DFT results

rhombohedral KBrF6 (R-3m) was studied in hybrid DFT (HSE06), where its calculated E_gap equals 5.00 eV. Within DFT (r2SCAN), a (100)-oriented orthorhombic Hf4CS surface (Pnma) is found to have a work function of 4.90 eV. tetragonal Ba2YO3F (P4/nmm) was studied in DFT (r2SCAN), where its magnetic moment per atom equals 0.00 μB/atom. tetragonal NdRh2P2 (P4/nmm) was studied in DFT (r2SCAN) (remark: 4f moments left out), where its magnetic moment per atom equals 0.00 μB/atom. Zn-doped (10^18.5 cm⁻³) GaSb alloyed with 10% AlSb and grown at 525 °C with an anion share of 1 was studied in VASP (PBEsol with hybrid band edges) (remark: in holes, at the solubility limit), where its log10 of the doping limit in cm⁻³ equals 20.29. orthorhombic Ta3S2 (Aem2) was studied in DFT (r2SCAN), where its calculated E_gap equals 0.00 eV. tetragonal ReRh2Pt (P4/mmm) was studied in DFT (r2SCAN), where its magnetic moment per atom equals 0.00 μB/atom. Si: silicon with 3 O and 1 H added, in charge state +1, structure 772f5d was studied in our DFT code (PBEsol), where its energy relative to the initial configuration equals -0.33 eV. TiN: the TiN(001) surface with 1 Al and 2 H added, structure ab9d4a was studied in DFT (r2SCAN), where its energy relative to the initial configuration equals -1.38 eV. Ta2N3Cl (C2/m) was studied in DFT (r2SCAN), where its density equals 7.64 g cm⁻³, its decomposition energy ΔE_d (compound minus competing phases) equals 86 meV atom⁻¹ and its cohesive energy per atom equals 6.51 eV atom⁻¹. Li3ZnInS4 (Pmn21) was studied in DFT (r2SCAN), where its density equals 3.17 g cm⁻³, its decomposition energy ΔE_d (compound minus competing phases) equals 62 meV atom⁻¹ and its cohesive energy per atom equals 3.43 eV atom⁻¹. Within PET-OMat, on slabs that it relaxed and DFT didn't, hexagonal Zr2Be2I (P-6m2) (face: (0 0 1)) is found to have a ⟨γ⟩_Wulff (MLIP-only slab relaxation) of 0.64 J/m^2, a percentage of total facet area on the dominant form of the equilibrium habit, from slabs relaxed by a machine-learned force field (MLFF) alone of 65 %, an equilibrium morphology flatness (slabs optimized with a machine-learning force field alone) of 3.94, a Wulff shape elongation (slabs relaxed with an MLIP only) of 1, a sphericity Ψ of the Wulff construction from MLIP-relaxed slabs without DFT relaxation of 0.70 and a relative area of {001} on the equilibrium crystal shape (ECS), from slabs optimised with an ML interatomic potential alone of 65 %. Tl2SrTa2O7 (I4/mmm) was studied in DFT (r2SCAN), where its density equals 8.85 g cm⁻³, its decomposition energy ΔE_d (compound minus competing phases) equals -9 meV atom⁻¹ and its cohesive energy per atom equals 6.14 eV atom⁻¹. The (10-12) surface of YAlSi2 (P-3m1) was studied in PET-MAD (on structures that it relaxed, not DFT), where its activation energy for dissociative chemisorption of H2(g) (ML potential energies and geometries) equals 0.32 eV and its MLIP activation barrier E_a for dissociation of adsorbed H2 at MLIP-optimized geometries equals 0.53 eV. CuI co-doped with 10^15 cm⁻³ Li and 10^19.5 cm⁻³ Ag and grown at 280 °C with an anion share of 1 was studied in VASP (PBEsol with hybrid band edges), where its base-10 logarithm of the hole concentration per cm³ equals 19.28, its log10 of the number of compensating elementary charges per cm³ equals 17.2, its log10 dopant solubility [cm^-3] equals 21.33 and its supersaturation in energy terms equals -0.201 eV. Within the learned potential PET-MAD (on structures that it relaxed and DFT didn't), weberite Sr2Sb2O7 (ion: Cu, by: interstitial) is found to have a ML-potential diffusion barrier for interstitial Cu of 1.28 eV and a ML-potential 3D percolation barrier for interstitial Cu migration of 2.06 eV. Within a Pourbaix diagram (r²SCAN+rVV10, with tabulated energies of ions and oxides), LaI2 (I4/mmm) (pH: 7) is found to have a Gibbs free energy relative to the stable Pourbaix phases at 1.23 V and pH 7 of 2.27 eV atom⁻¹, a mole fraction of constituent elements other than O and H leached or evolved as gas at 1.23 V, pH 7 of 100 % and a V(O-containing solid products)/V(parent) at pH 7, E = 1.23 V of 0.0. Within DFT (r2SCAN), orthorhombic Li3MgAlTe2S2 (Pnma) is found to have a magnetic moment per atom of 0.00 μB/atom. aragonite-type BaCO3 was studied in r²SCAN+rVV10, where its heat of formation equals -2.50 eV atom⁻¹. In the lab, it shows a formation enthalpy of -2.5144 eV/atom (witherite). orthorhombic Zn2CO4 (Pnma) was studied in hybrid DFT (HSE06), where its calculated E_g^dir equals 5.03 eV. a (11-22)-oriented hexagonal LaNiGe surface (P-6m2) (no spin) was studied in DFT (r2SCAN), where its work function equals 3.32 eV. the F–Si–O–Si–OCH3 dimer configuration under +2% strain was studied in DFT-PBE, where its destabilization energy from strain and crowding equals -0.23 eV per dimer and its ionisation potential equals 4.58 eV. Within DFT (r2SCAN), tetragonal Mg3Rh8In4Sn3 (P4/mmm) (no spin) is found to have a volume per atom of 17.1 A^3/atom. O on a threefold site next to Sn and La in HfO2 at a relative chemical potential Δμ(O) of −2 eV was studied in VASP (PBEsol, Makov-Payne) (remark: Fermi level 2 eV below the conduction edge), where its formation energy equals 1.62 eV. monoclinic RbKZrO3 (C2/c) was studied in r²SCAN+rVV10, where its magnetic moment per atom equals 0.00 μB/atom. triclinic V2Mo2O11 (P-1) was studied in r²SCAN+rVV10, where its volume per atom equals 12.7 A^3/atom. Within DFT (r2SCAN), monoclinic Rb2Cu9S6 (Pm) is found to have a calculated E_gap of 0.00 eV. Ba3HfTi2O9 (P-3m1) was studied in r²SCAN+rVV10, where its heat of formation equals -3.56 eV atom⁻¹. Within DFT (r2SCAN), monoclinic La2OsSiAs (C2/m) is found to have a density of 8.09 g cm⁻³, a decomposition energy ΔE_d (compound minus competing phases) of 198 meV atom⁻¹, a cohesive energy per atom of 5.67 eV atom⁻¹ and a N(E_F) of 0.52 per eV per atom. tetragonal LaPtGeSi2 (P4/nmm) was studied in DFT (r2SCAN), where its volume per atom equals 19.0 A^3/atom. Within DFT (r2SCAN), tetragonal LaCuGa3 (I4mm) is found to have a density of 7.17 g cm⁻³, a decomposition energy ΔE_d (compound minus competing phases) of -33 meV atom⁻¹, a cohesive energy per atom of 3.88 eV atom⁻¹ and a N(E_F) of 0.31 per eV per atom. tetragonal Dy5Pd2Pb (I4/mcm) was studied in DFT (r2SCAN), where its volume per atom equals 25.8 A^3/atom.